- CoCdBr$_{4}$, sheet, -1% biaxial strain in its plane: GGA-PBE workfunction 6.1 eV
- monoclinic GeSiO$_{4}$ (Cc), +1.6% biaxial strain in the (001) plane: revPBE (remark: doubtful) orientationally averaged effective hole mass (harmonic average) 3.443 m₀
- GaAlNP (P3m1): GGA-PBEsol modulus of rigidity (Hill average) 49.17 GPa, E$_{VRH}$ 128.4 GPa, elastic tensor component C$_{11}$ 161.1 GPa, elastic tensor component C$_{12}$ 83.91 GPa, elastic tensor component C$_{13}$ 64.01 GPa, elastic tensor component C$_{33}$ 253.4 GPa
- zinc telluride (ZnTe), -1% biaxial strain in the (111) plane: bond-order (force field) strain energy 1.748 meV atom⁻¹, average in-plane normal stress (+ tensile, − compressive) -1.039 GPa
- bcc tantalum: PW91 elastic tensor component C$_{44}$ 69.22 GPa, Poisson's ratio ν$_{H}$ in the Hill approximation 0.358, longitudinal acoustic velocity (polycrystalline average) 4.124 km s⁻¹, isotropic aggregate V$_{S}$ 1.937 km s⁻¹, Θ$_{D}$ (elastic) 246.2 K; vs experiment: C44 = 82.6 GPa (cubic, single crystal, 298 K), Poisson's ratio = 0.35 (body-centered cubic), longitudinal speed of sound = 4.14 km/s, transverse speed of sound = 2036 m/s (293 K), Debye temperature = 240 K (low-temperature value)
- orthorhombic CrHg$_{2}$Ge$_{2}$ (Imm2): PET-OMat-S (machine-learned potential) E$_{f}$ 0.4 eV per atom
- TaWSi4 (Cmmm), -0.75% uniaxial strain along [001]: GGA-PBEsol density of states within about 0.2 eV of the Fermi energy 0.238 states/eV per atom, strain energy 1.127 meV atom⁻¹, σ (uniaxial, tension positive) -3.337 GPa
- trigonal Ga$_{4}$TeSe$_{3}$ (P3m1), -0.75% uniaxial strain along [1-100]: PBE+D3(BJ) strain energy 0.446 meV atom⁻¹, σ (uniaxial, tension positive) -0.624 GPa
- rhombohedral ScYTe$_{2}$ (R$\bar{3}$m): GGA-PBE density of states within about 0.2 eV of the Fermi energy 0.668 states/eV per atom, Fermi velocity averaged over the Fermi surface 5.455 10⁵ m/s
- Sr3V2O8 (R-3m): MACE-MPA-0 (machine-learned potential) cell volume per atom 15 Å³ per atom; vs experiment: volume = 14.10 Å³/atom (diffraction)
- Hg3Zn2Se2Te3 (R3m), +2.4% uniaxial strain along [11-20], other dimensions held: GGA-PBE strain energy 3.220 meV atom⁻¹, σ (uniaxial, tension positive) 1.366 GPa
- monoclinic MnCrO$_{4}$ (P2$_{1}$/m), +1.6% uniaxial strain along [001]: GGA-PBEsol net spin moment 0.8 μB per atom; vs experiment: unstrained Mn0.5Cr0.5O2 (alloy, orthorhombically distorted rutile, CaCl2 type, Pnnm): saturation moment per atom = 0.107 μB
- rhombohedral Sc$_{4}$BN$_{5}$ (R$\bar{3}$m): GGA-PBE E$_{f}$ -1.2 eV per atom
- AgCuPdSn (R3m), at 3 GPa: r²SCAN density of states within about 0.2 eV of the Fermi energy 0.307 states/eV per atom
- HfTaNbN3 (P21/m), -1.6% uniaxial strain along [100]: GGA-PBEsol maximum first-shell bond length around tantalum 2.233 Å, average lateral strain 0.488 %
- trigonal Ti$_{3}$WSe$_{2}$Te$_{6}$ (P3m1), on the lattice of WMo3Se2Te6: GGA-PBE density of states within about 0.4 eV of the Fermi energy 0.680 states/eV per atom
- YCd (Pm-3m), on the lattice of YZn: WC Fermi velocity averaged over the Fermi surface 2.529 10⁵ m/s
- trigonal CaAs$_{2}$O$_{6}$ (P$\bar{3}$1m): r²SCAN average electron effective mass 0.47 m₀
- hexagonal CuNiPt$_{2}$ (P$\bar{6}$m2): SevenNet-0 (machine-learned potential) elastic tensor component C$_{44}$ 47.45 GPa, Poisson's ratio ν$_{H}$ in the Hill approximation 0.394, longitudinal acoustic velocity (polycrystalline average) 4.501 km s⁻¹, isotropic aggregate V$_{S}$ 1.886 km s⁻¹, Θ$_{D}$ (elastic) 264.3 K
- tetragonal GaIn$_{2}$P$_{2}$As (I$\bar{4}$m2): MACE-MPA-0 (machine-learned potential) E$_{f}$ -0.3 eV per atom
- tetragonal MoW$_{3}$O$_{12}$ (P4), -3% biaxial strain in the (001) plane: HSE06@PBE calculated min. direct gap 2.654 eV
- orthorhombic InFeMg$_{4}$ (Cmcm): GGA-PBE a 5.857 Å, unit-cell edge length b 9.814 Å, cell length c 8.671 Å
- tetragonal In$_{3}$P$_{2}$Sb (I$\bar{4}$m2): GGA-PBE ρ 4.956 g/cm3, average nearest-neighbor distance 2.646 Å, a 4.376 Å, cell length c 18.48 Å, P-site bond length averaged over the 4 nearest neighbours 2.614 Å
- orthorhombic Si$_{2}$CSn (Pmm2), at 10 GPa: optB88-vdW cell volume per atom 16 Å³ per atom